Calculated properties

When CaCO3 (R-3c) is measured, a = 4.987, c = 17.034 Å (298 K, diffraction).
Q: What does vdW-DF2 give for calcite calcium carbonate (R-3c)?
A: The lattice constant a is 5.083 Å and the lattice constant c is 17.189 Å.

Q: What does DFT-PBE give for Nb2AlC MAX phase (P63/mmc)?
A: The volume is 14.7 Å³/atom.

Experiment gives CuFe2S3 (Pnma) a = 6.234, b = 11.12, c = 6.468 Å (X-ray focusing powder camera, on the paper's own axes).
Q: What does LAK give for orthorhombic CuFe2S3?
A: The lattice constant a is 6.352 Å, the lattice constant b is 11.301 Å and the lattice constant c is 6.573 Å.

Experiment gives CaZn2N2 (P-3m1) a band gap of 1.8 eV (trigonal P-3m1, powder, 300 K, diffuse reflectance).
Task: estimate the G0W0 and the Wannier-Mott model, for the lowest exciton, which may be dark or indirect result for trigonal CaZn2N2 (P-3m1) (single point on the r2SCAN geometry) (remark: with the binding by the Wannier–Mott model).
Answer: calculated optical gap 1.90 eV